DFT results

At the rVV10 level, TiAlI6 (R3) shows a net magnetization of 0.12 μB per atom.

At the DFT (LDA) level, AuAg2PdIn (R3m) (ε_biax = -1.2% in the (0001) plane) shows a theoretical energy band gap of 0.00 eV.

At the DFT-PBEsol level, Nb6AlBi (Pm-3) shows a N(E) within ~0.2 eV of EF of 1.289 states/eV per atom.

At the DFT-PBEsol level, Co6GeSi5 (Pmm2) shows a net magnetization of 0.19 μB per atom.

According to PET-OMat-S (machine-learned potential), LiAg3Cl4 (P-43m) has an E_f of -0.94 eV atom⁻¹.

At the DFT-PBEsol level, Ta2W3CrC6 (Cm) shows a mean atomic volume of 10.3 Å3/atom.

According to DFT-PBEsol, hexagonal molybdenum phosphide (-2% uniaxial strain parallel to [11-20]) has a N(E) within ~0.2 eV of EF of 0.371 states/eV per atom, a mean Fermi speed of 6.465 10⁵ m/s, an energy difference ΔE with respect to the unstrained lattice of 5.240 meV atom⁻¹ and an axial stress under uniaxial loading (tensile positive) of -6.142 GPa.

At the DFT-PBEsol level, SnGe (P3m1) (-1.2% uniaxial strain along [0001]) shows a mean atomic volume of 28.4 Å3/atom.

At the DFT-PBE level, TiYAl2O6 (P-3m1) (+4.5% shear strain between [1-100] and [0001]) shows a net magnetization of 0.10 μB per atom.

At the DFT-PBE level, Li2GaAlO4 (C2221) (ε_biax = +2% in the (001) plane) shows an a of 7.606 Å, a cell parameter along the b axis of 7.678 Å, a cell length c of 6.268 Å, a density of 3.168 g/cm3, an average nearest-neighbour interatomic distance of 1.841 Å and a minimum first-shell coordination distance d_min of Li of 1.962 Å.

According to DFT-PBEsol, CdSn5O6 (Cmm2) (remark: doubtful: it includes the strain energy of another functional's geometry) has an E_f of -1.30 eV atom⁻¹.

At the optB86b-vdW level, Al2NP (P3m1) (-0.75% biaxial strain in the (10-10) plane) shows a mean atomic volume of 15.0 Å3/atom.

Measurements on unstrained ZrO2 (P42/nmc) find a volume of 11.13 Å³/atom (diffraction). At the DFT-PBEsol level, tetragonal zirconia (-2.4% uniaxial strain parallel to [001]) shows a mean atomic volume of 10.9 Å3/atom.

According to DFT-r2SCAN, ScAlN2 (P3m1) (cell parameters taken from GaAlN2) has a mean electronic dielectric constant ε∞ of 5.301, an orientationally averaged refractive index in the long-wavelength limit of 2.302 and an optical anisotropy Δn (ne − no) of -0.039.

According to rev-vdW-DF2, magnesium metastannate (MgSnO3) (R3m) has a mean atomic volume of 14.0 Å3/atom.

At the DFT-r2SCAN level, an isolated sheet of tungsten disulfide (WS2) shows an a of 3.182 Å, an average nearest-neighbour interatomic distance of 2.410 Å, a thickness between the outermost atoms of 3.119 Å, a minimum first-shell coordination distance d_min of W of 2.410 Å and a longest W–neighbour distance in the first coordination sphere of 2.410 Å.

According to GW (G0W0 from PBE), InAl2N3 (P3m1) (ε_biax = -1.5% in the (0001) plane) has a theoretical energy band gap of 2.02 eV.

According to PW91, pyrite-type palladium diselenide (ε_biax = -1.5% in the (111) plane) has a N(E) within ~0.4 eV of EF of 0.563 states/eV per atom.

According to PET-OMat-S (machine-learned potential), BaMnS3 (P63/mmc) (remark: without LO-TO splitting) has a highest-frequency Γ mode without LO–TO splitting of 343 1/cm.

According to DFT-PBE, Li2BiNbO6 (R3) (under biaxial strain of +2% in the (10-10) plane, other dimensions fixed) (remark: doubtful) has a hole conductivity effective mass (directional harmonic mean) of 3.109 m0.

According to GFN1-xTB (tight binding), an isolated sheet of Mo2SSe3 (uniaxial ε = +2% along the shortest lattice translation) has a theoretical lowest direct bandgap of 1.253 eV.

At the optB88-vdW level, SiSSe (P3m1) shows a VRH shear modulus G of 27.82 GPa, an isotropic Young's modulus in the Voigt–Reuss–Hill (VRH) scheme of 68.73 GPa, an elastic modulus C11 of 166.9 GPa, an elastic modulus C12 of 41.50 GPa and an elastic modulus C13 of 10.83 GPa.

According to r²SCAN+D4, ThAu (Cmcm) (+3% biaxial strain in the (001) plane) (remark: doubtful) has a mean Fermi speed of 3.513 10⁵ m/s.

According to PBEsol+D3(BJ), AuAlAsBr (R3m) has a CBM effective mass of 0.14 m0.

At the DFT-PBEsol level, YScAlN3 (Imm2) (under 8 GPa pressure) shows an a of 3.106 Å, a cell parameter along the b axis of 4.562 Å, a cell length c of 9.331 Å, a density of 5.097 g/cm3, an average nearest-neighbour interatomic distance of 2.129 Å and a minimum first-shell coordination distance d_min of N of 2.056 Å.

At the DFT-PBEsol level, InGaAl4Sb6 (P3m1) shows a mean atomic volume of 29.9 Å3/atom.

According to DFT-r2SCAN, TiVCo2Si2 (Pmn21) has a mean atomic volume of 12.3 Å3/atom.

At the DFT-PBE level, silver indium sulfide (AgInS2) (I-42d) (cell parameters taken from AgInSe2) (remark: doubtful: the gap is so narrow that the bands may be inverted) shows a CBM effective mass of 0.06 m0.

According to MACE-MPA-0 (machine-learned potential), TiSnPt2S8 (C2/m) (ε_biax = +1.2% in the (001) plane) has an energy difference ΔE with respect to the unstrained lattice of 1.494 meV atom⁻¹ and a ⟨σ∥⟩ (tension positive) of 0.909 GPa.

According to SevenNet-l3i5 (machine-learned potential), Ru2Co3Ni3 (P-4m2) has an elastic modulus C44 of 149.4 GPa.

According to PET-OMAD-S (machine-learned potential), LiTiAg2 (Fm-3m) has a mean atomic volume of 15.8 Å3/atom.

At the DFT-PBE level, TaWGe2Si2 (Amm2) shows a N(E) within ~0.2 eV of EF of 0.257 states/eV per atom.